compound; space group; functional; remark; V/N [Å³/atom]; experimental value
2H-silicon carbide; -; PET-OMat-S (machine-learned potential); -; 10.5; volume 10.34 Å³/atom (diffraction)
Ge2NiPd; Pmn21; PET-OMat-S (machine-learned potential); -; 15.2; -
B2FeNi; Amm2; PET-OMat-S (machine-learned potential); -; 8.0; -
Cd6S3Se2Te; P31m; DFT-PBE; -; 28.8; -
Ge9Si2Sn; Cm; DFT-PBEsol; -; 23.2; -
LiAg; I41/amd; PET-MAD-S 1.6 (machine-learned potential); -; 16.5; LiAg (Pm-3m): volume 15.90 Å³/atom (diffraction)
2H-TaS2; P63/mmc; PBE+D3(BJ); -; 18.9; volume 19.18 Å³/atom (diffraction)
MgCo2S4; Fd-3m; PET-OMat-S (machine-learned potential); -; 16.8; -
AlBN2; P-4m2; DFT-PBEsol; -; 8.1; -
ferroelectric sodium nitrite; -; PET-MAD-S 1.6 (machine-learned potential); -; 13.0; volume 13.83 Å³/atom (diffraction)
dhcp aluminum; -; DFT-r2SCAN; -; 16.0; Al (Fm-3m): volume 16.60 Å³/atom (diffraction)
w-boron nitride; P63mc; DFT-PBEsol; -; 5.9; BN (F-43m): volume 5.91 Å³/atom (diffraction)
Al2Ga2P3As; Amm2; GFN1-xTB (tight binding); -; 22.0; -
RhTi2Zn5; I4/mmm; DFT-PBE; -; 14.6; -
Au2CuSn3; P-3m1; DFT-PBEsol; -; 21.1; -
Al2Ca3GaSb; Imm2; SevenNet-l3i5 (machine-learned potential); -; 27.1; -
titanium orthosilicate (TiSiO4); I41md; MACE-MPA-0+D3(BJ) (machine-learned potential); -; 9.2; -
B1 vanadium carbide; -; SevenNet-l3i5 (machine-learned potential); -; 9.0; volume 9.14 Å³/atom (diffraction)
Mo4Nb3; C2/m; PET-MAD-S 1.6 (machine-learned potential); -; 16.7; -
PdIrCo6; Pmm2; SevenNet-l3i5 (machine-learned potential); -; 12.2; -
IrPt; R-3m; DFT (LDA); -; 14.4; -
ZrS3; P21/m; GFN1-xTB (tight binding); doubtful: it relaxed to a cell whose proportions differ from the given one's by over 8%; 18.9; -
PtInSn; Pmmn; DFT-PBEsol; -; 21.9; -
CdHgZn3S5; R3m; Stillinger-Weber (force field); -; 21.7; -
cubic perovskite potassium niobate; -; DFT-PBE; -; 13.1; KNbO3 (P4mm): volume 12.98 Å³/atom (diffraction)
indium (In); P63/mmc; DFT-PBEsol; -; 25.4; In (I4/mmm): volume 26.02 Å³/atom (diffraction)
AlN3Sc2; Immm; MACE-MPA-0 (machine-learned potential); -; 10.5; -
NbCo2SbS2; Pmn21; DFT-PBEsol; -; 15.9; -
PtZn; C2/m; MACE-MPA-0 (machine-learned potential); -; 14.6; PtZn (P4/mmm): volume 14.40 Å³/atom (diffraction)
CdHf4Pt; C2/m; DFT-PBEsol; -; 19.8; -
SnGe; I-4m2; DFT-r2SCAN; -; 28.8; -
Pt6SiGe2; P-6; PET-OMat-S (machine-learned potential); -; 15.6; -